Computed values

At the optB88-vdW level, B15CSc8 (P-6m2) shows an average DOS within approximately ±0.4 eV of the Fermi level of 0.295 states/eV per atom.
At the r2SCAN meta-GGA level, a neutral silicon monovacancy in CaSiZn (P63/mmc) (24-atom supercell, referenced to the pure elements) shows a formation energy E_f of 2.25 eV.
Measurements on undoped GaP (F-43m) find a band gap of 2.26 eV (300 K). At the r2SCAN meta-GGA level, a neutral phosphorus monovacancy in GaP (R-3m) (28-atom host supercell) shows a computed largest gap near E_F of 0.729 eV and a computed highest occupied to lowest unoccupied eigenvalue gap of 0.000 eV.
At the rev-vdW-DF2 level, a 2D sheet of ordered W0.5Mo0.5S2 (Cm) (1L) shows an E_vac − E_CBM of 4.28 eV.
At the DFT-LDA level, a gold-for-mercury substitution (site 2 of 3) in Hg3Se2Te4Zn3 (Pmm2) (1 in every 6 substituted) shows a computed highest occupied to lowest unoccupied eigenvalue gap of 0.000 eV.
According to PET-OMat-S (machine-learned potential), a (110) slab of AlMgPt2 (P4/mmm) (d_slab = 6.1 Å) has a surface energy σ of 1.34 J m-2.
According to HSE06 hybrid DFT, a (100) slab of Mg4NiO5 (C2/m) (d_slab = 17.1 Å) has an ionization potential (IP) of 4.08 eV.
According to AM05, InN3Sc2 (Pmmm) has a computed largest gap near E_F of 0.657 eV and a computed highest occupied to lowest unoccupied eigenvalue gap of 0.657 eV.